[a learned potential, harmonic, on a structure that the potential relaxed and DFT didn't] CaAgPO4 [Cmcm]: wavenumber of the lowest-lying q = 0 optical phonon computed with an ML potential (negative for an unstable mode) = 47 cm-1, ω_max(Γ) (MLIP, no LO-TO splitting) = 1100 cm-1, lowest vibrational wavenumber among modes that double the unit cell (machine-learned force field, negative when imaginary) = -18 cm-1, wavenumber of the largest imaginary mode from a machine-learned force field (written as negative, 0 if absent) = -18 cm-1, MLIP maximum phonon frequency = 1156 cm-1
[a learned potential, harmonic, on a structure that the potential relaxed and DFT didn't] Co15Ni2Sn [Cmcm]: wavenumber of the lowest-lying q = 0 optical phonon computed with an ML potential (negative for an unstable mode) = 22 cm-1, ω_max(Γ) (MLIP, no LO-TO splitting) = 274 cm-1, lowest vibrational wavenumber among modes that double the unit cell (machine-learned force field, negative when imaginary) = 7 cm-1, wavenumber of the largest imaginary mode from a machine-learned force field (written as negative, 0 if absent) = 0 cm-1, MLIP maximum phonon frequency = 297 cm-1, ⟨ωph⟩ (ML potential) = 188 cm-1
[a learned potential, harmonic, on a structure that the potential relaxed and DFT didn't] Ba15Sr7GdCrAs16 [P1]: wavenumber of the lowest-lying q = 0 optical phonon computed with an ML potential (negative for an unstable mode) = 19 cm-1, ω_max(Γ) (MLIP, no LO-TO splitting) = 186 cm-1, lowest vibrational wavenumber among modes that double the unit cell (machine-learned force field, negative when imaginary) = 4 cm-1, wavenumber of the largest imaginary mode from a machine-learned force field (written as negative, 0 if absent) = 0 cm-1, MLIP maximum phonon frequency = 193 cm-1, ⟨ωph⟩ (ML potential) = 103 cm-1
[a learned potential, harmonic, on a structure that the potential relaxed and DFT didn't] Ag3Al5S9 [P21]: wavenumber of the lowest-lying q = 0 optical phonon computed with an ML potential (negative for an unstable mode) = 34 cm-1, ω_max(Γ) (MLIP, no LO-TO splitting) = 554 cm-1, lowest vibrational wavenumber among modes that double the unit cell (machine-learned force field, negative when imaginary) = 29 cm-1, wavenumber of the largest imaginary mode from a machine-learned force field (written as negative, 0 if absent) = 0 cm-1, MLIP maximum phonon frequency = 577 cm-1, ⟨ωph⟩ (ML potential) = 250 cm-1
[a learned potential, harmonic, on a structure that the potential relaxed and DFT didn't] Ni16Ge15Te [Pm]: wavenumber of the lowest-lying q = 0 optical phonon computed with an ML potential (negative for an unstable mode) = 72 cm-1, ω_max(Γ) (MLIP, no LO-TO splitting) = 286 cm-1, lowest vibrational wavenumber among modes that double the unit cell (machine-learned force field, negative when imaginary) = 46 cm-1, wavenumber of the largest imaginary mode from a machine-learned force field (written as negative, 0 if absent) = 0 cm-1, MLIP maximum phonon frequency = 286 cm-1, ⟨ωph⟩ (ML potential) = 182 cm-1
[a learned potential, harmonic, on a structure that the potential relaxed and DFT didn't] LaSn22SbO48 [Cmm2]: wavenumber of the lowest-lying q = 0 optical phonon computed with an ML potential (negative for an unstable mode) = -52 cm-1, ω_max(Γ) (MLIP, no LO-TO splitting) = 818 cm-1, lowest vibrational wavenumber among modes that double the unit cell (machine-learned force field, negative when imaginary) = -54 cm-1, wavenumber of the largest imaginary mode from a machine-learned force field (written as negative, 0 if absent) = -54 cm-1, MLIP maximum phonon frequency = 822 cm-1
[a learned potential, harmonic, on a structure that the potential relaxed and DFT didn't] Ba2Sr4Hf3O10S2 [I4/mmm]: wavenumber of the lowest-lying q = 0 optical phonon computed with an ML potential (negative for an unstable mode) = 35 cm-1, ω_max(Γ) (MLIP, no LO-TO splitting) = 718 cm-1, lowest vibrational wavenumber among modes that double the unit cell (machine-learned force field, negative when imaginary) = -83 cm-1, wavenumber of the largest imaginary mode from a machine-learned force field (written as negative, 0 if absent) = -83 cm-1, MLIP maximum phonon frequency = 826 cm-1
[a learned potential, harmonic, on a structure that the potential relaxed and DFT didn't] Li4Zn3S5 [P-4m2]: wavenumber of the lowest-lying q = 0 optical phonon computed with an ML potential (negative for an unstable mode) = 42 cm-1, ω_max(Γ) (MLIP, no LO-TO splitting) = 525 cm-1, lowest vibrational wavenumber among modes that double the unit cell (machine-learned force field, negative when imaginary) = 20 cm-1, wavenumber of the largest imaginary mode from a machine-learned force field (written as negative, 0 if absent) = 0 cm-1, MLIP maximum phonon frequency = 532 cm-1, ⟨ωph⟩ (ML potential) = 266 cm-1
[a learned potential, harmonic, on a structure that the potential relaxed and DFT didn't] calcium peroxide [I4/mmm]: wavenumber of the lowest-lying q = 0 optical phonon computed with an ML potential (negative for an unstable mode) = 27 cm-1, ω_max(Γ) (MLIP, no LO-TO splitting) = 901 cm-1, lowest vibrational wavenumber among modes that double the unit cell (machine-learned force field, negative when imaginary) = -83 cm-1, wavenumber of the largest imaginary mode from a machine-learned force field (written as negative, 0 if absent) = -83 cm-1, MLIP maximum phonon frequency = 901 cm-1
[a learned potential, harmonic, on a structure that the potential relaxed and DFT didn't] Li15MnO7N [Pm]: wavenumber of the lowest-lying q = 0 optical phonon computed with an ML potential (negative for an unstable mode) = 79 cm-1, ω_max(Γ) (MLIP, no LO-TO splitting) = 703 cm-1, lowest vibrational wavenumber among modes that double the unit cell (machine-learned force field, negative when imaginary) = -35 cm-1, wavenumber of the largest imaginary mode from a machine-learned force field (written as negative, 0 if absent) = -35 cm-1, MLIP maximum phonon frequency = 735 cm-1
[a learned potential, harmonic, on a structure that the potential relaxed and DFT didn't] Ag15CuNbP15N32 [I-4], element: Cu: wavenumber of the lowest-lying q = 0 optical phonon computed with an ML potential (negative for an unstable mode) = 76 cm-1, ω_max(Γ) (MLIP, no LO-TO splitting) = 1139 cm-1, lowest vibrational wavenumber among modes that double the unit cell (machine-learned force field, negative when imaginary) = 55 cm-1, wavenumber of the largest imaginary mode from a machine-learned force field (written as negative, 0 if absent) = 0 cm-1, MLIP maximum phonon frequency = 1183 cm-1, ⟨ωph⟩ (ML potential) = 476 cm-1
[a learned potential, harmonic, on a structure that the potential relaxed and DFT didn't] Bi3AlO6 [Cmc21]: wavenumber of the lowest-lying q = 0 optical phonon computed with an ML potential (negative for an unstable mode) = -111 cm-1, ω_max(Γ) (MLIP, no LO-TO splitting) = 766 cm-1, lowest vibrational wavenumber among modes that double the unit cell (machine-learned force field, negative when imaginary) = -47 cm-1, wavenumber of the largest imaginary mode from a machine-learned force field (written as negative, 0 if absent) = -111 cm-1, MLIP maximum phonon frequency = 825 cm-1
[a learned potential, harmonic, on a structure that the potential relaxed and DFT didn't] SnV2O7 [Pa-3]: wavenumber of the lowest-lying q = 0 optical phonon computed with an ML potential (negative for an unstable mode) = 53 cm-1, ω_max(Γ) (MLIP, no LO-TO splitting) = 1072 cm-1, lowest vibrational wavenumber among modes that double the unit cell (machine-learned force field, negative when imaginary) = -39 cm-1, wavenumber of the largest imaginary mode from a machine-learned force field (written as negative, 0 if absent) = -39 cm-1, MLIP maximum phonon frequency = 1073 cm-1
[a learned potential, harmonic, on a structure that the potential relaxed and DFT didn't] Ga2Al8As5P5 [P1]: wavenumber of the lowest-lying q = 0 optical phonon computed with an ML potential (negative for an unstable mode) = 80 cm-1, ω_max(Γ) (MLIP, no LO-TO splitting) = 446 cm-1, lowest vibrational wavenumber among modes that double the unit cell (machine-learned force field, negative when imaginary) = 55 cm-1, wavenumber of the largest imaginary mode from a machine-learned force field (written as negative, 0 if absent) = 0 cm-1, MLIP maximum phonon frequency = 476 cm-1, ⟨ωph⟩ (ML potential) = 266 cm-1
[a learned potential, harmonic, on a structure that the potential relaxed and DFT didn't] BaLuO2H [P4/mmm]: wavenumber of the lowest-lying q = 0 optical phonon computed with an ML potential (negative for an unstable mode) = -22 cm-1, ω_max(Γ) (MLIP, no LO-TO splitting) = 1697 cm-1, lowest vibrational wavenumber among modes that double the unit cell (machine-learned force field, negative when imaginary) = -172 cm-1, wavenumber of the largest imaginary mode from a machine-learned force field (written as negative, 0 if absent) = -172 cm-1, MLIP maximum phonon frequency = 1899 cm-1
[a learned potential, harmonic, on a structure that the potential relaxed and DFT didn't] Nb4Al4Si4C11 [R-3m]: wavenumber of the lowest-lying q = 0 optical phonon computed with an ML potential (negative for an unstable mode) = 60 cm-1, ω_max(Γ) (MLIP, no LO-TO splitting) = 926 cm-1, lowest vibrational wavenumber among modes that double the unit cell (machine-learned force field, negative when imaginary) = 28 cm-1, wavenumber of the largest imaginary mode from a machine-learned force field (written as negative, 0 if absent) = 0 cm-1, MLIP maximum phonon frequency = 990 cm-1, ⟨ωph⟩ (ML potential) = 493 cm-1
[a learned potential, harmonic, on a structure that the potential relaxed and DFT didn't] CaHf3N4 [Cmmm]: wavenumber of the lowest-lying q = 0 optical phonon computed with an ML potential (negative for an unstable mode) = 119 cm-1, ω_max(Γ) (MLIP, no LO-TO splitting) = 629 cm-1, lowest vibrational wavenumber among modes that double the unit cell (machine-learned force field, negative when imaginary) = 92 cm-1, wavenumber of the largest imaginary mode from a machine-learned force field (written as negative, 0 if absent) = 0 cm-1, MLIP maximum phonon frequency = 629 cm-1, ⟨ωph⟩ (ML potential) = 341 cm-1
[a learned potential, harmonic, on a structure that the potential relaxed and DFT didn't] Zn4Se3O13 [F-43c]: wavenumber of the lowest-lying q = 0 optical phonon computed with an ML potential (negative for an unstable mode) = 21 cm-1, ω_max(Γ) (MLIP, no LO-TO splitting) = 972 cm-1, lowest vibrational wavenumber among modes that double the unit cell (machine-learned force field, negative when imaginary) = 17 cm-1, wavenumber of the largest imaginary mode from a machine-learned force field (written as negative, 0 if absent) = 0 cm-1, MLIP maximum phonon frequency = 972 cm-1, ⟨ωph⟩ (ML potential) = 397 cm-1
[a learned potential, harmonic, on a structure that the potential relaxed and DFT didn't] silver hexafluorotantalate [Ccce]: wavenumber of the lowest-lying q = 0 optical phonon computed with an ML potential (negative for an unstable mode) = 29 cm-1, ω_max(Γ) (MLIP, no LO-TO splitting) = 715 cm-1, lowest vibrational wavenumber among modes that double the unit cell (machine-learned force field, negative when imaginary) = -14 cm-1, wavenumber of the largest imaginary mode from a machine-learned force field (written as negative, 0 if absent) = -14 cm-1, MLIP maximum phonon frequency = 715 cm-1
[a learned potential, harmonic, on a structure that the potential relaxed and DFT didn't] Ca2LaTaO6 [Pc]: wavenumber of the lowest-lying q = 0 optical phonon computed with an ML potential (negative for an unstable mode) = 73 cm-1, ω_max(Γ) (MLIP, no LO-TO splitting) = 765 cm-1, lowest vibrational wavenumber among modes that double the unit cell (machine-learned force field, negative when imaginary) = 57 cm-1, wavenumber of the largest imaginary mode from a machine-learned force field (written as negative, 0 if absent) = 0 cm-1, MLIP maximum phonon frequency = 770 cm-1, ⟨ωph⟩ (ML potential) = 323 cm-1
[a learned potential, harmonic, on a structure that the potential relaxed and DFT didn't] BaHf(BO3)2 [R-3]: wavenumber of the lowest-lying q = 0 optical phonon computed with an ML potential (negative for an unstable mode) = 76 cm-1, ω_max(Γ) (MLIP, no LO-TO splitting) = 1273 cm-1, lowest vibrational wavenumber among modes that double the unit cell (machine-learned force field, negative when imaginary) = 15 cm-1, wavenumber of the largest imaginary mode from a machine-learned force field (written as negative, 0 if absent) = 0 cm-1, MLIP maximum phonon frequency = 1447 cm-1, ⟨ωph⟩ (ML potential) = 503 cm-1
[a learned potential, harmonic, on a structure that the potential relaxed and DFT didn't] La32CTe23 [I-4], element: C: wavenumber of the lowest-lying q = 0 optical phonon computed with an ML potential (negative for an unstable mode) = 41 cm-1, ω_max(Γ) (MLIP, no LO-TO splitting) = 313 cm-1, lowest vibrational wavenumber among modes that double the unit cell (machine-learned force field, negative when imaginary) = 27 cm-1, wavenumber of the largest imaginary mode from a machine-learned force field (written as negative, 0 if absent) = 0 cm-1, MLIP maximum phonon frequency = 313 cm-1, ⟨ωph⟩ (ML potential) = 109 cm-1
[a learned potential, harmonic, on a structure that the potential relaxed and DFT didn't] Pt31GeS32 [Imm2]: wavenumber of the lowest-lying q = 0 optical phonon computed with an ML potential (negative for an unstable mode) = 39 cm-1, ω_max(Γ) (MLIP, no LO-TO splitting) = 483 cm-1, lowest vibrational wavenumber among modes that double the unit cell (machine-learned force field, negative when imaginary) = 23 cm-1, wavenumber of the largest imaginary mode from a machine-learned force field (written as negative, 0 if absent) = 0 cm-1, MLIP maximum phonon frequency = 483 cm-1, ⟨ωph⟩ (ML potential) = 256 cm-1
[a learned potential, harmonic, on a structure that the potential relaxed and DFT didn't] CuAlZrSiN4 [Pc]: wavenumber of the lowest-lying q = 0 optical phonon computed with an ML potential (negative for an unstable mode) = 99 cm-1, ω_max(Γ) (MLIP, no LO-TO splitting) = 877 cm-1, lowest vibrational wavenumber among modes that double the unit cell (machine-learned force field, negative when imaginary) = 73 cm-1, wavenumber of the largest imaginary mode from a machine-learned force field (written as negative, 0 if absent) = 0 cm-1, MLIP maximum phonon frequency = 986 cm-1, ⟨ωph⟩ (ML potential) = 456 cm-1
[a learned potential, harmonic, on a structure that the potential relaxed and DFT didn't] anatase TiO2 [I41/amd]: wavenumber of the lowest-lying q = 0 optical phonon computed with an ML potential (negative for an unstable mode) = 117 cm-1, ω_max(Γ) (MLIP, no LO-TO splitting) = 650 cm-1, lowest vibrational wavenumber among modes that double the unit cell (machine-learned force field, negative when imaginary) = 71 cm-1, wavenumber of the largest imaginary mode from a machine-learned force field (written as negative, 0 if absent) = 0 cm-1, MLIP maximum phonon frequency = 905 cm-1, ⟨ωph⟩ (ML potential) = 398 cm-1 [experimental value: highest zone-centre phonon 639 cm⁻¹ (anatase, powder, Raman)]
[a learned potential, harmonic, on a structure that the potential relaxed and DFT didn't] ordered Ba0.5Sr0.5O2 [C2/m]: wavenumber of the lowest-lying q = 0 optical phonon computed with an ML potential (negative for an unstable mode) = -53 cm-1, ω_max(Γ) (MLIP, no LO-TO splitting) = 899 cm-1, lowest vibrational wavenumber among modes that double the unit cell (machine-learned force field, negative when imaginary) = -129 cm-1, wavenumber of the largest imaginary mode from a machine-learned force field (written as negative, 0 if absent) = -129 cm-1, MLIP maximum phonon frequency = 903 cm-1
[a learned potential, harmonic, on a structure that the potential relaxed and DFT didn't] Sr7Mg2Cd14SnAs16 [P-3m1], element: Sn: wavenumber of the lowest-lying q = 0 optical phonon computed with an ML potential (negative for an unstable mode) = 27 cm-1, ω_max(Γ) (MLIP, no LO-TO splitting) = 256 cm-1, lowest vibrational wavenumber among modes that double the unit cell (machine-learned force field, negative when imaginary) = 22 cm-1, wavenumber of the largest imaginary mode from a machine-learned force field (written as negative, 0 if absent) = 0 cm-1, MLIP maximum phonon frequency = 259 cm-1, ⟨ωph⟩ (ML potential) = 127 cm-1